- cubic double perovskite Ba2BiTaO6: DFT (r2SCAN) computed band gap 3.08 eV; vs experimental value: Ba2BiTaO6 (R-3): band gap = 3.2 eV (film, 40 nm, optical absorption)
- trigonal Mg3Cd2Zn3O8 (P3m1, #156): DFT (r2SCAN) computed band gap 1.06 eV
- InGa2NSb2 (I-4m2): DFT-PBEsol computed band gap 0.00 eV
- Pb2HfTiO6 (P4/mmm): hybrid DFT (HSE06) computed band gap 2.85 eV
- Pd2TeSeS2, sheet: PBE0@PBE computed band gap 2.61 eV
- monoclinic MoTaW2N4 (P2/m, #10), under 2.5 GPa: DFT (r2SCAN) computed band gap 0.00 eV
- wurtzite magnesium telluride, +1.6% strain applied along the [0001] axis: HSE06@PBE computed band gap 3.05 eV; vs experimental value: unstrained MgTe (β, wurtzite, P63mc): band gap = 3.49 eV (direct)
- trigonal In2GaAlN4 (P3m1, #156), P3m1 ordering, 10% unlike pairs: HSE06@PBE computed band gap 1.15 eV
- HfZr2TiS8 (P-42m): DFT-PBE computed band gap 0.58 eV
- trigonal InGa3Se2S2 (P3m1, #156), (0001) in-plane biaxial strain of +2%: HSE06@PBE computed band gap 1.23 eV
- trigonal ordered In0.5Al0.5N (P3m1, #156), uniaxial ε_[0001] = +2%, ε⊥ = 0: GW (G0W0 from PBE) computed band gap 1.51 eV; vs experimental value: In0.5Al0.5N (alloy, wurtzite, P63mc): optical gap = 2.56 eV (film, sputtered on sapphire, degenerate n-type 10^20-10^21 cm-3, Burstein-Moss shifted)
- WTe2, sheet, +2% biaxial strain in its plane: DFT (r2SCAN) computed band gap 0.93 eV
- NaInSe2 (R-3m), +2.4% uniaxial strain along [1-100], other dimensions held: HSE06@PBE computed band gap 1.74 eV
- trigonal MgAl2SnO6 (P-3m1, #164), (0001) in-plane biaxial strain of -3%: hybrid DFT (HSE06) computed band gap 1.59 eV
- In2AlNSb2 (I-4m2), -2% biaxial strain in the (001) plane: LAK computed band gap 0.00 eV
- trigonal tellurium (P3121, #152): rVV10 (remark: doubtful: the gap is so narrow that the bands may be crossed or inverted) computed band gap 0.14 eV; vs experimental value: band gap = 0.33 eV (hexagonal)
- rhombohedral PbSi5N8 (R-3m, #166): GFN1-xTB (tight binding) computed band gap 1.76 eV
- MgZnO2 (Imma): HSE06@PBE computed band gap 3.74 eV; vs experimental value: MgZnO2 (alloy, P63mc): band gap = 4.5 eV (film)
- ZrW3Si8 (Cm): RPBE computed band gap 0.00 eV
- Hf3Ge2 (P63/mmc): r2SCAN+SOC computed band gap 0.00 eV; vs experimental value: Hf3Ge2 (P4/mbm): band gap = 0 eV (metallic, no gap)
- orthorhombic MoCr2Si6 (C222, #21), (010) in-plane biaxial strain of +0.5%: optB86b-vdW computed band gap 0.24 eV
- NbSTe (P-3m1), on the lattice of MoSTe: DFT (LDA) computed band gap 0.00 eV
- cubic tin(IV) sulfide (Fd-3m, #227), uniaxial ε_[111] = +1.6%, ε⊥ = 0: PBE0@PBE computed band gap 2.69 eV; vs experimental value: SnS2 (P-3m1): band gap = 2.22 eV (single crystal, n-type, grown by chlorine vapor transport)
- monoclinic BaBeS4 (P21/c, #14): HSE06@PBE computed band gap 1.65 eV
- orthorhombic ordered Ge0.5Si0.5O2 (Pmn21, #31), strained +4.5% in shear between [001] and [100]: HSE06@PBE computed band gap 4.85 eV
- cubic CuSrH3 (Pm-3m, #221): DFT-PBE computed band gap 0.00 eV
- AlTaO4 (P1), Cm order with 62% unlike pairs: DFT (r2SCAN) computed band gap 4.20 eV
- orthorhombic Fe2MnPt3Ni2 (Pmmm, #47): rVV10 (remark: not the ground state) computed band gap 0.00 eV
- trigonal zirconium ditelluride (P-3m1, #164), (0001) in-plane biaxial strain of +2.25%: optB88-vdW computed band gap 0.00 eV
- T1-phase sodium niobium oxide, (001) in-plane biaxial strain of -3%: DFT-PBE computed band gap 1.71 eV; vs experimental value: unstrained NaNbO3 (perovskite, Pbcm): band gap = 3.3 eV
- hexagonal Ti4ZnSiC2 (P-6m2, #187): DFT (r2SCAN) computed band gap 0.00 eV
- L12 NbRu3, (001) in-plane biaxial strain of -2.4%: DFT-PBEsol computed band gap 0.00 eV; vs experimental value: unstrained NbRu3 (phase not stated): band gap = 0 eV (a metal, no gap)